| Crystal | Space group | System | observed | Theory | Remark | Result |
|---|---|---|---|---|---|---|
| ZrSe₃ | P2₁/m, no. 11 | -3% biaxial strain in the (001) plane | unstrained ZrSe3 (P21/m): volume = 23.74 Å³/atom (diffraction) | SCAN+rVV10 | - | volume 23.0 Å³ per atom |
| LaAuZnGa₂ | I4̄m2, no. 119 | on the lattice of LaCuZnGa2 | - | HSE06 | - | lowest optical phonon at the zone centre (negative if imaginary) 47.73 cm⁻¹ |
| Pb₃Ge₅ | Amm2, no. 38 | on the lattice of Sn3Ge5 | - | HSE06 | - | calculated band gap 0.00 eV |
| rock-salt SrO | Fm-3m | +0.8% biaxial strain in the (001) plane | unstrained SrO (Fm-3m): volume = 17.18 Å³/atom (diffraction) | r2SCAN | - | volume 17.4 Å³ per atom |
| AgAlTeSe | I2₁2₁2₁, no. 24 | - | - | r2SCAN | - | static dielectric constant 9.2 |
| MgCd₃Rh₄Ge₂ | Cm, no. 8 | - | - | PBEsol | - | longitudinal speed of sound in a polycrystal 4.527 km/s; transverse speed of sound in a polycrystal 2.236 km/s; elastic Debye temperature 290.2 K |
| MgWSe₄ | C2/c, no. 15 | - | - | r²SCAN+rVV10 | - | mean distance from W to its 6 nearest neighbours 2.541 Å |
| Fe₂Pd₃Cu | P4/mmm, no. 123 | - | - | r²SCAN+rVV10 | - | volume 13.4 Å³ per atom |
| SnO | Pmn21 | +2.25% shear strain between [100] and [010] | - | LDA | - | lowest optical phonon at the zone centre (negative if imaginary) 100.0 cm⁻¹ |
| Pb5ZnSe2Te4 | P3m1 | - | - | PET-OMAD-S (machine-learned potential) | without LO-TO splitting | highest zone-center phonon frequency 184 cm⁻¹ |
| ZrSe | P6₃/mmc, no. 194 | - | - | r2SCAN | - | volume 20.0 Å³ per atom |
| CaPb₄Se₃S₂ | Cm, no. 8 | - | - | sX-LDA | - | calculated band gap 1.24 eV |
| Ti₂PdAg | Fm3̄m, no. 225 | on the lattice of Sc2PdAg | - | LDA | - | calculated band gap 0.00 eV |
| BaSi2 | P6/mmm | +1% uniaxial strain along [11-20] | - | LDA | - | lowest optical phonon at the zone centre (negative if imaginary) -78.78 cm⁻¹ |
| Ag₂AuGaF₆ | C2/m, no. 12 | - | - | PET-MAD-S 1.6 (machine-learned potential) | - | bulk modulus 57 GPa |
| Co7In | Fm-3m | - | - | PBEsol+SOC | - | net magnetic moment 1.33 μB per atom |